Calculated properties

Formula, Space group, Case, observed, Method, Result
lithium nickel oxide (LiNiO2), P2/c, -, -, r²SCAN, largest local moment 1.61 μ_B; magnetization 0.00 T; energy change from FM to the most stable non-FM ordering -7 meV per magnetic atom
Lu2HO2F, P42mc, -, -, r²SCAN+rVV10, ρ 9.44 g/cm3; signed distance to the hull of all other phases (positive above) 54 meV/atom; energy of cohesion 6.32 eV atom⁻¹
HoWC2, Pnma, -, -, GGA-PBE, enthalpy of formation -0.31 eV atom⁻¹
potassium sodium platinum hydride (KNaPtH4), Pmmm, -, -, HSE, enthalpy of formation -0.44 eV atom⁻¹
Mn2 O1 Se1, P-4m2, -, -, HSE, calculated energy gap 1.24 eV
Li2MnCuP2, I-42d, -, -, r²SCAN, signed distance to the hull of all other phases (positive above) 83 meV/atom; density of states at the Fermi level 0.24 per eV per atom
strontium calcium fluoride (Sr2CaF6), I4/mmm, -, -, r²SCAN, net magnetization 0.00 Bohr magnetons per atom
NaFeF3, Cmcm, -, "NaFeF3 (Pnma): ordered moment 4.25 μB (for Fe, at 2 K, by neutron diffraction, on a powder)", r²SCAN+U, largest local moment 3.47 μ_B; magnetization 0.00 T; energy change from FM to the most stable non-FM ordering -9 meV per magnetic atom
calcium gallium germanide (CaGaGe), P63/mmc, -, volume 22.31 Å³/atom (diffraction), GGA-PBEsol, cell volume per atom 21.5 Å3/atom
Fe2CrSi, Fm-3m, "double counting: fixed, kelvin: 600", -, "PBEsol+DMFT at 600 K with a fixed double counting, paramagnetic", DMFT spectral gap in the paramagnetic state 0.0 eV; DFT+DMFT mass enhancement factor 2.6; γ per formula unit (DMFT) 68.9 mJ/(mol K²); DMFT local moment m_loc on long timescales 1.6 μ_B; equal-time local moment from DMFT 2.40 μ_B
As1 Na1 S1 Se1, Cc, -, -, r²SCAN, cell volume per atom 25.2 Å3/atom
francium lithium sulfide (FrLiS), P213, -, -, HSE, "calculated smallest direct band-gap energy Eg,dir 3.45 eV"
Yb-Lu-Ga-Al compound YbLuGa4Al2, P4/mmm, -, -, r²SCAN, cell volume per atom 18.0 Å3/atom
lithium iron oxide (Li2FeO2), Immm, -, -, r²SCAN, enthalpy of formation -1.77 eV atom⁻¹
MgAgAs, F-43m, -, -, GGA-PBE, ρ 5.40 g/cm3; signed distance to the hull of all other phases (positive above) 32 meV/atom; energy of cohesion 2.65 eV atom⁻¹; density of states at the Fermi level 0.006 per eV per atom
Ba3Ru2As2F4, I4/mmm, -, -, r²SCAN, bulk modulus B0 75 GPa
I3Br, Pmm2, no spin, -, r²SCAN+rVV10, cell volume per atom 46.4 Å3/atom
MnP2O6, I-42m, -, -, GGA-PBE, net magnetization 0.00 Bohr magnetons per atom
SrSiO3, Pm-3m, -, -, r²SCAN, "calculated smallest direct band-gap energy Eg,dir 4.48 eV"
RbLuS2, R-3m, -, -, r²SCAN, net magnetization 0.00 Bohr magnetons per atom
O2H5Cl, C2/m, no spin, O2H5Cl (P21/c): volume 9.90 Å³/atom (diffraction), optB86b-vdW, cell volume per atom 9.6 Å3/atom
Br9 Os1 S1, P1, -, -, r²SCAN+rVV10, cell volume per atom 31.9 Å3/atom
CsRb2Bi, Fm-3m, -, -, mBJ, mBJ-calculated energy gap Eg 1.28 eV
vanadium oxide (VO), P2/c, -, -, r²SCAN+U, "calculated smallest direct band-gap energy Eg,dir 2.49 eV"